First-principles data

formula, space group, functional, result, measured
Cu4Tm2Rb3Br13, "Pn-3, no. 201", r2SCAN+rVV10, atomic volume 29 Å³ per atom, volume 30.37 Å³/atom (diffraction)
Rh4HfMg3, "R-3m, no. 166", r²SCAN, bare plasma frequency ω_pl 5.32 eV; Fermi velocity v_F (rms) 6.56 ×10⁵ m/s; bulk resistivity × electron mean free path 11.7 ×10⁻¹⁶ Ω m²; plasma frequency along the direction where it is lowest 5.03 eV; plasma frequency along the direction where it is highest 5.45 eV; ρ × λ (best axis) 11.3 ×10⁻¹⁶ Ω m², -
KSb2O4H2Te2, "R-3, no. 148", r²SCAN, ab-plane hole mass 1.3 m0; hole effective mass along the c axis 0.46 m0, -
AuNi2Sc2, "P4/mbm, no. 127", r²SCAN, reflectivity at 450 nm 50 %; reflectivity at 550 nm 53 %; reflectivity at 633 nm 56 %; reflectivity at 650 nm 56 %, -
AuTeO4, "Cmmm, no. 65", r2SCAN+rVV10, visible transmittance T_vis at a film thickness of 10 nm 69 %; hyperbolic spectral bandwidth Δ(ħω) 0.22 eV; average interband contribution to Im(ε) in the 800–2500 nm range 1.2, -
RaHAt, "P4/nmm, no. 129", r2SCAN+rVV10, ⟨q_Bader⟩(Ra) 1.48 e; ⟨q_Bader⟩(H) -0.73 e; ⟨q_Bader⟩(At) -0.74 e, -
Np2CuLiO2Se2, "P-4m2, no. 115", r²SCAN, mean Li Bader volume 3.3 Å³; mean Cu Bader volume 15.1 Å³; mean Np Bader volume 19.5 Å³; mean O Bader volume 12.0 Å³; mean Se Bader volume 28.4 Å³, -
SrMn2P4O14, "P-1, no. 2", r2SCAN+U, G 41.3 GPa; E 104 GPa; negative ratio of transverse to axial strain 0.26; density ρ 3.52 g/cm³; inverse volume compressibility 67.6 GPa; A_U 1.1, -
CeTl3Sb2Se6, "C2/m, no. 12", r2SCAN+rVV10, valence band edge splitting ΔE_v between spin channels 0.71 eV; E_CBM(opposite spin) − E_CBM 0.02 eV, -
Rb2LaBiTe4, P2/m, r2SCAN+rVV10, E_above_hull 11 meV per atom; cohesive energy per atom 3.53 eV atom⁻¹; density ρ 5.42 g/cm³; formation energy with SOC -1.190 eV atom⁻¹, -
Ga3Ti2, "P4/m, no. 83", r²SCAN, interband imaginary permittivity ε″ at 0.5 eV 54; interband imaginary permittivity ε″ at 0.75 eV 34; interband imaginary permittivity ε″ at 1 eV 28; interband imaginary permittivity ε″ at 1.25 eV 28; interband imaginary permittivity ε″ at 1.5 eV 24; interband imaginary permittivity ε″ at 2 eV 20, -
AuPt2Sc4, "R-3m, no. 166", r²SCAN, heat of formation -1.0 eV atom⁻¹, -
CrMg14CaO16, "Pmmm, no. 47", r2SCAN+U, 300 K effective density of valence-band states N_V 2.9e+20 per cm³; splitting between the top valence band and the next same-spin band 1.37 eV, -
Mn7CrO16, P2/m, r2SCAN+U, per-atom electron population of the occupied Mn(3d) states 4.8; normalized first moment of the occupied Mn 3d projected density of states about the VBM -4.08 eV; per-atom electron population of the occupied Cr(3d) states 3.9; normalized first moment of the occupied Cr 3d projected density of states about the VBM -2.88 eV; per-atom electron population of the occupied O(2p) states 4.8; normalized first moment of the occupied O 2p projected density of states about the VBM -3.05 eV, -
EuPtSbO6, P-31c, HSE06, computed E_g 2.2 eV, -
LaRb2CsCl6, "R3, no. 146", r2SCAN+rVV10, atomic volume 39 Å³ per atom, -